DFT results

## Fe6 Ni2 Pd1 Pt1 (P4mm, tetragonal)
DFT-PBEsol results
magnetic moment: 1.82 μB per atom

## Hf3 Mo1 N3 (R3m, rhombohedral), pressurized to 3 GPa
v2-sregTM results
density of states within about 0.2 eV of the Fermi level: 0.708 states/eV per atom

## C1 N1 Na1 O1 (R3m, rhombohedral), pressurized to 8 GPa
DFT-PBEsol results
volume: 11.6 Å³ per atom
measured: C1 N1 Na1 O1 (R3m) at ambient pressure: volume 13.93 Å³/atom (diffraction)

## Co2PdSiO4 (Fmm2), +1.5% biaxial strain in the (001) plane
DFT-HSE06 results
largest spin moment on one atom: 2.639 μB

## I6 In2 Rb1 Y1 (R3, rhombohedral)
HLE17 results
hole mass (harmonic mean over directions): 1.065 m_e

## Mg1 Sb4 Sn2 Zn1 (I-4, tetragonal)
DFT-PBEsol results
remark: doubtful: the gap is so narrow that the bands may be crossed or inverted
calculated smallest direct gap: 0.044 eV

## Ca1 Cr2 S4 (P2/m, monoclinic), 120° spin spiral
DFT-PBEsol results
mean distance to the nearest neighbour: 2.427 Å

## Be8 Hf1 Sc3 (Fmmm, orthorhombic)
PET-MAD-S 1.6 (machine-learned potential) results
remark: without LO-TO splitting
highest zone-center phonon: 538 cm⁻¹

## Mg3 O8 Si2 Sn1 (C2/m, monoclinic), (100)-plane biaxial strain: +2%
DFT-HSE06 results
calculated band gap: 3.30 eV

## Ti4W5 (P-3m1), +2% biaxial strain in the (10-10) plane
EAM (force field) results
energy relative to the unstrained cell: 15.62 meV/atom
mean in-plane stress, positive in tension: 7.362 GPa

## W3Au (Pm-3n), -1.6% uniaxial strain along [111]
HISS results
calculated band gap: 0.00 eV

## Mg2CdI6 (C2/m)
MACE-MPA-0+D3(BJ) (machine-learned potential) results
shear modulus (Hill average): 8.60 GPa
Young's modulus (Hill average): 21.79 GPa
Poisson's ratio (Hill average): 0.266

## Hf2 Mn3 Ta1 (R-3m, rhombohedral)
DFT (LDA) results
magnetic moment: 0.31 μB per atom

## C5 Fe1 O5 (C2/c, monoclinic), (001)-plane biaxial strain: +1%
rVV10 results
electron effective mass: 4.58 electron masses

## Au1 Cu1 (Pm-3m, cubic)
SG4 results
volume: 14.2 Å³ per atom
measured: Au1 Cu1 (P4/mmm): volume 14.39 Å³/atom (diffraction)

## PdAgZnIn (F-43m)
DFT-PBEsol results
bulk modulus: 126 GPa